DFT results

According to DFT-r2SCAN, PbBiO4 in P4/mmm has a density ρ of 10.22 g/cm^3, a signed distance to the hull of all other phases (positive above) of 148 meV per atom, an E_coh per atom of 3.63 eV/atom and a DOS at the Fermi level of 0.31 per eV per atom.

At the DFT-HSE06 level, Li6Ge2C6Te5 in R-3m shows a calculated band gap of 0.0 eV.

Experimentally, SmFeO3 (Pnma) has a formation enthalpy of -1367 kJ/mol (compiled experimental thermochemistry). At the DFT-HSE06 level, SmFeO3 in R3c shows a ΔHf of -2.7 eV/atom.

According to DFT-HSE06, KAgFe2Te4 in P2 has a calculated band gap of 1.2 eV.

At the DFT-r2SCAN level, RbCrH2O in Cmcm shows a ΔHf of -0.9 eV/atom.

According to DFT-r2SCAN, YNi12 in I4/mmm has a max. atomic moment of 0.74 Bohr magnetons, a spontaneous magnetization of 0.54 T, a magnitude of the spin polarisation of the Fermi-level density of states of 77 % and a magnetic energy difference ΔE = E_other − EFM (lowest-energy other order) of 44 meV per magnetic atom.

At the DFT-r2SCAN level, Mn6Ru2Pt in I4/mmm shows a max. atomic moment of 3.83 Bohr magnetons, a spontaneous magnetization of 0.00 T, a magnitude of the spin polarisation of the Fermi-level density of states of 0.0 % and a magnetic energy difference ΔE = E_other − EFM (lowest-energy other order) of -295 meV per magnetic atom.

According to r²SCAN+U, NiMoF6 in R-3 (element: Li) has an average lithium insertion voltage of 3.71 V and a Li intercalation capacity of 97 mAh/g.

According to r²SCAN+rVV10, Cu2NbPN4 in Pc has a net magnetic moment μ of 0.0 μB/atom.

At the DFT-PBEsol level, UNiSi in Pnma (compare: mixture) shows a volume V from the PBE functional revised for solids (PBEsol) of 15.09 Å³ per atom, an E_form at the PBEsol level of -0.519 eV/atom and a largest magnetic moment on any atom in GGA-PBEsol of 0.00 Bohr magnetons.

According to r²SCAN, on the structure from HSE06, of the electrons alone, at long wavelengths, Sr6Lu17AgO32 in Pm has an index of refraction computed with r²SCAN of 2.018 and a birefringence Δn (r2SCAN) of 0.056.

At the r²SCAN+rVV10 level, Si6C8N3F15 in P3 shows a volume of 12 Å³ per atom.

According to diffusion Monte Carlo on cohesion (with LDA's fixed nodes, against r²SCAN), downeyite (SeO2) has a change in cohesive energy on going from DFT to diffusion QMC of -0.16 eV/atom.

According to DFT-r2SCAN, Li12Mg17 in I-43m has a density ρ of 1.38 g/cm^3, a signed distance to the hull of all other phases (positive above) of 25 meV per atom, an E_coh per atom of 1.69 eV/atom and a DOS at the Fermi level of 0.42 per eV per atom.

At the DFT-r2SCAN level, GdGaMoO6 in P21 shows a volume of 12 Å³ per atom.

According to DFT-r2SCAN, ZnC2O4 in C2/m has a net magnetic moment μ of 0.0 μB/atom.